Computed values

Crystal & Space group & Case & Method & Remark & Result & experimental value \\
\hline
TiTaNb2N4 & P4mm & (110) surface, 6.5 Å film & DFT-HSE06 & - & calculated band gap 0.00 eV & - \\
In$_{4}$Al$_{3}$Sb$_{7}$ & Imm2 & neutral missing In atom (VIn) (site 2 of 2), 28-atom cell & optB88-vdW & - & calculated gap between filled and empty levels 0.000 eV & - \\
Ti$_{3}$In & Fm$\bar{3}$m & (110)-oriented surface, 6.9 Å film & DFT-PBEsol & doubtful: the cell's symmetry or starting geometry may have kept it from a lower structure & net magnetic moment 0.53 μB/atom & - \\
La$_{5}$In$_{2}$As & I4/mcm & - & optPBE-vdW & - & density of states within about 0.4 eV of the Fermi level 1.033 states/eV per atom & - \\
ThCr2Si2-type LaCo$_{2}$P$_{2}$ & I4/mmm & - & DFT-PBEsol & doubtful: the average over energy may be far from the value at the Fermi level itself, and can even change the other way & spin polarisation near the Fermi level 16.15 % & - \\
Pb$_{2}$CdSeTe$_{2}$ & P3m1 & (11$\bar{2}$0)-oriented surface, 4.4 Å film & DFT-HSE06 & - & ionization energy 5.34 eV & - \\
Ta$_{5}$Sb$_{4}$ & I4/m & (001)-oriented surface, 5.3 Å film & DFT-r2SCAN & - & density of states within about 0.2 eV of the Fermi level 0.628 states/eV per atom & - \\
Ca$_{2}$In$_{8}$Ga & P4/mmm & neutral missing In atom (VIn) (site 2 of 3), 33-atom cell, from the pure elements & DFT-HSE06 & doubtful: it includes the strain energy of another functional's geometry & formation energy 0.79 eV & - \\
YRhSb & F$\bar{4}$3m & (110)-oriented surface, 6.9 Å film & DFT-r2SCAN & - & mean distance to the nearest neighbour 2.684 Å; distance between the film's outermost nuclei 4.628 Å; shortest distance between two atoms 2.670 Å & - \\
In$_{2}$B$_{2}$As$_{3}$Sb & Cm & (010)-oriented surface, 7.4 Å film & EV93 & - & ionization energy 4.20 eV & - \\
Au$_{2}$ZnAt$_{4}$ & I$\bar{4}$2m & (101)-oriented surface, 11.4 Å film & DFT-r2SCAN & doubtful: it includes the strain energy of another functional's geometry & surface energy 0.06 J/m2 & - \\
Sr$_{10}$Si$_{10}$O & C2/m & - & DFT-PBEsol & - & density of states within about 0.4 eV of the Fermi level 0.328 states/eV per atom & - \\
CuGeO$_{3}$ & P2$_{1}$/c & (010)-oriented surface, 13.5 Å film & DFT-r2SCAN & - & electron affinity 6.16 eV & - \\
TaTi$_{3}$Ru$_{4}$Ni$_{4}$Pt$_{4}$ & Immm & - & DFT-r2SCAN & - & density 13.25 g/cm³; mean distance to the nearest neighbour 2.619 Å; lattice constant a 7.286 Å; lattice constant b 7.563 Å; lattice constant c 7.934 Å; mean distance from Ta to its 12 nearest neighbours 2.694 Å & - \\
In$_{2}$GaAl$_{2}$As$_{5}$ & Imm2 & (010)-oriented surface, 6.2 Å film & DFT-r2SCAN & - & calculated band gap 0.46 eV & - \\
ordered Sn$_{0.8}$Ge$_{0.2}$Se$_{2}$ & C2/m & sheet, 1 layer & r²SCAN+D3(BJ) & - & cleavage energy 0.30 J/m2 & - \\
D03 Fe3Ga & Fm-3m & - & AM05 & - & density of states within about 0.4 eV of the Fermi level 0.984 states/eV per atom; spin polarisation near the Fermi level -28.40 %; largest spin moment on one atom 2.378 μB & ordered moment 2.5 μB (for Fe) \\
Ti5Si3 & P63/mcm & Cd substituting for Si, 1 in 12 & PET-OMAD-S (machine-learned potential) & - & substitution energy 2.93 eV & - \\
AgCuZn$_{2}$ & I$\bar{4}$m2 & (100)-oriented surface, 9.3 Å film & SCAN+rVV10 & - & work function 4.42 eV & - \\
LiNbO$_{2}$ & R3m & (11$\bar{2}$0)-oriented surface, 10.1 Å film & DFT-HSE06 & - & calculated smallest direct gap 1.008 eV & - \\
SrIr$_{2}$As$_{2}$ & I4/mmm & Sn dopant on an As site (SnAs), 1 in 10 & DFT-r2SCAN & - & lattice constant a 4.077 Å; lattice constant c 12.31 Å; mean distance from the doped site to its 4 nearest neighbours 2.646 Å; change in volume per atom 1.536 % & - \\
Hf$_{3}$Cu$_{2}$Zn$_{9}$ & C2/m & neutral Zn-on-Hf antisite (ZnHf) (18-fold site), 28-atom cell & BEEF-vdW & - & density of states within about 0.4 eV of the Fermi level 0.436 states/eV per atom & - \\
SnZrBr$_{6}$ & C2/m & - & HISS+SOC & - & calculated band gap 2.93 eV & - \\
Y$_{3}$Sc$_{3}$C$_{2}$ & C2 & - & PET-OMAD-S (machine-learned potential) & - & bulk modulus 59 GPa & - \\
La2Ag4InGa3 & P-4m2 & - & r²SCAN+SOC & - & density of states within about 0.4 eV of the Fermi level 0.567 states/eV per atom & - \\
Pd$_{2}$Cu$_{3}$ & C2/m & neutral missing Cu atom (VCu) (site 2 of 2), 30-atom cell, Cu-rich & DFT-PBEsol & - & formation energy 1.40 eV & - \\
Ta5Nb3C2N2 & P3m1 & V substituting for Nb (site 1 of 3), 1 in 12 & DFT-r2SCAN & - & substitution energy 0.35 eV & - \\
Na2LiTlCl6 & R3 & Ag substituting for Na (site 1 of 2), 1 in 6 & DFT-HSE06 & - & lattice constant a 6.699 Å; lattice constant c 20.34 Å; mean distance from the doped site to its 6 nearest neighbours 2.784 Å; change in volume per atom -0.170 % & - \\
CeGa2 & P6/mmm & - & DFT-PBEsol & - & lattice constant a 4.222 Å; lattice constant c 4.121 Å; density 7.297 g/cm³; mean distance to the nearest neighbour 2.689 Å; shortest distance between two atoms 2.438 Å & a = 4.303, c = 4.307 Å (AlB2 type) \\
CaGeO$_{3}$ perovskite & Pnma & (100)-oriented surface, 8.0 Å film & DFT-r2SCAN & - & electron affinity 4.07 eV & - \\
La4CoTe2 & I4/mmm & (100) surface, 12.1 Å film & WC & doubtful: it includes the strain energy of another functional's geometry & surface energy 0.73 J/m2 & - \\
ZrW$_{2}$MoN$_{2}$ & P4mm & (110)-oriented surface, 4.3 Å film & r²SCAN+rVV10 & - & work function 4.01 eV & - \\